Calculated properties

Task: estimate the HSE06 hybrid DFT result for Cs2NaRhI6 (Fm-3m).
Answer: computed minimum direct band gap 1.45 eV

Task: estimate the HSE06 hybrid DFT result for AsClO2Zn (#99).
Answer: computed minimum direct band gap 3.50 eV

Q: What does HSE06 hybrid DFT give for InSe2Y (#166)?
A: The computed minimum direct band gap is 2.10 eV.

Q: What does HSE06+D3 give for F12O3Sb2Sn2 (#167)?
A: The computed minimum direct band gap is 4.13 eV, the calculated density is 5.06 g/cm^3 and the formation energy with respect to competing phases is 74 meV per atom.

Q: What does HSE06 hybrid DFT give for rock-salt LaN?
A: The computed minimum direct band gap is 0.73 eV.

Q: What does r2SCAN meta-GGA give for Li3N4O3P3 (#174)?
A: The computed minimum direct band gap is 5.41 eV.

Task: estimate the HSE06 hybrid DFT result for As2Cs3I9 (#164).
Answer: computed minimum direct band gap 1.95 eV

Task: estimate the HSE06 hybrid DFT result for I6PbTh (#163).
Answer: computed minimum direct band gap 3.21 eV

Q: What does HSE06 hybrid DFT give for HfSSe (#10)?
A: The computed minimum direct band gap is 1.48 eV.

Task: estimate the r²SCAN+rVV10 result for Cs3YI6 (R-3).
Answer: computed minimum direct band gap 3.90 eV

Task: estimate the HSE06 hybrid DFT result for half-Heusler HfCoSb (F-43m).
Answer: computed minimum direct band gap 2.53 eV

Task: estimate the HSE06 hybrid DFT result for Ag2Cl6Te (#162).
Answer: computed minimum direct band gap 2.49 eV

Task: estimate the HSE06 hybrid DFT result for Cl7Hg2Pt (#2).
Answer: computed minimum direct band gap 2.37 eV

Task: estimate the HSE06 hybrid DFT result for Li2Te3Th (#12).
Answer: computed minimum direct band gap 2.46 eV

In experiments on FK (Fm-3m), the band gap is 10.7 eV (rocksalt).
Task: estimate the HSE06 hybrid DFT result for FK (#225).
Answer: computed minimum direct band gap 8.39 eV

Q: What does HSE06 hybrid DFT give for AlInO3 (#194)?
A: The computed minimum direct band gap is 4.39 eV.

Task: estimate the HSE06 hybrid DFT result for BaCuN (Cmcm).
Answer: computed minimum direct band gap 0.34 eV

Task: estimate the HSE06 hybrid DFT result for CdO4Sc2 (#227).
Answer: computed minimum direct band gap 4.49 eV

Q: What does HSE06+D3 give for ClCsO6Sb4 (#191)?
A: The computed minimum direct band gap is 4.00 eV, the calculated density is 4.63 g/cm^3 and the formation energy with respect to competing phases is 81 meV per atom.

Experimentally, BaO3Sb (Fm-3m) has a smallest direct gap of 2.54 eV (breathing-distorted cubic perovskite, powder, 300 K, diffuse reflectance spectroscopy).
Q: What does HSE06 hybrid DFT give for BaO3Sb (#225)?
A: The computed minimum direct band gap is 2.70 eV.

Q: What does HSE06 hybrid DFT give for As4Cs6LaO16Sc (#12)?
A: The computed minimum direct band gap is 5.70 eV.

Q: What does HSE06 hybrid DFT give for Tl2Cu2SiS4 (Ccce)?
A: The computed minimum direct band gap is 2.10 eV.

Q: What does HSE06 hybrid DFT give for Ge3O8Si (#154)?
A: The computed minimum direct band gap is 5.88 eV.

Q: What does HSE06 hybrid DFT give for Na4O7V2 (#5)?
A: The computed minimum direct band gap is 5.24 eV.